ZnMnSe₂ (R3m)
functional: PBE
largest spin moment on one atom: 4.255 μB

WMoS₄ (P3̄m1), antimony atom occupying a tungsten lattice site, 1/8 substitution
functional: optB88-vdW
largest spin moment on one atom: 0.174 μB

InGa3Al2N6 (P3m1), neutral N vacancy (site 4 of 6), 36-atom cell
functional: PBEsol+D3
largest spin moment on one atom: 0.157 μB

MoS₂, indium atom occupying a molybdenum lattice site in a sheet, 1/12 substitution
functional: HSE06
largest spin moment on one atom: 0.424 μB

CrNaSe₂ (R3̄m)
functional: LDA
largest spin moment on one atom: 3.016 μB
observed: ordered moment = 2.36 μB (for Cr, powder neutron diffraction)

Li2Mn3NbO8 (C2/m)
functional: PW91+U
largest spin moment on one atom: 3.828 μB

WCoBa₂O₆ (Fm3̄m)
functional: r2SCAN+rVV10
largest spin moment on one atom: 2.704 μB
observed: ordered moment = 2 μB (cubic double perovskite, rock-salt ordered, powder, for Co, 2 K, neutron diffraction)

VMg₂Br₆ (P3̄1m)
functional: PBEsol
largest spin moment on one atom: 2.585 μB

CrAsBr (P3m1), ultrathin sheet, 2-layer slab
functional: rev-vdW-DF2
largest spin moment on one atom: 2.450 μB

Zn₂CuAs₂O₈ (001) surface (P1̄), film thickness 12.6 Å
functional: PBEsol0
largest spin moment on one atom: 0.749 μB

MnNa₅O₄ (Pmn2₁)
functional: PW91
largest spin moment on one atom: 3.333 μB

CoMgO₂ (Pmn2₁)
functional: PBE0
remark: not the ground state
largest spin moment on one atom: 2.518 μB

CrF₂ (001) surface (P2₁/c), film thickness 11.8 Å
functional: HSE06
largest spin moment on one atom: 3.773 μB

CrF₃ (R3̄c), cobalt atom occupying a chromium lattice site, 1/8 substitution
functional: PBEsol
largest spin moment on one atom: 2.365 μB

delafossite CuEuO₂ (112̄0) surface, film thickness 3.7 Å
functional: PBE
largest spin moment on one atom: 6.169 μB

BaMn2Sb2 (I4/mmm)
functional: PBEsol
largest spin moment on one atom: 3.489 μB
observed: ordered moment = 3.83 μB (for Mn, at 6 K, by neutron diffraction, on a single crystal)

rhombohedral CrCl₃, ultrathin sheet, 2-layer slab
functional: LDA
largest spin moment on one atom: 2.878 μB

Na5LiF6 (P-3m1), neutral Na vacancy (site 3 of 3), 36-atom cell
functional: PBE
largest spin moment on one atom: 0.110 μB

Hf₃Zr₃N₈ (Imm2), neutral vacancy on the hafnium sublattice (6-fold site), 28-atom simulation cell
functional: BLYP
largest spin moment on one atom: 0.335 μB

FeBi₂ScO₆ (R3)
functional: LDA
remark: not the ground state
largest spin moment on one atom: 4.078 μB

AlSb (P3m1), tin atom occupying an aluminum lattice site, 1/18 substitution
functional: HSE06+D3(BJ)
largest spin moment on one atom: 0.141 μB

Mn₂YO₄ (C2/c)
functional: vdW-DF-cx
remark: not the ground state
largest spin moment on one atom: 4.543 μB

V₂ZnO₆ (C2), neutral vacancy on the oxygen sublattice (site 3 of 3), 36-atom simulation cell
functional: PBE
remark: doubtful
largest spin moment on one atom: 0.608 μB

MnGeCl₆ (R3), ultrathin sheet, 1-layer-thick film
functional: rev-vdW-DF2
largest spin moment on one atom: 4.374 μB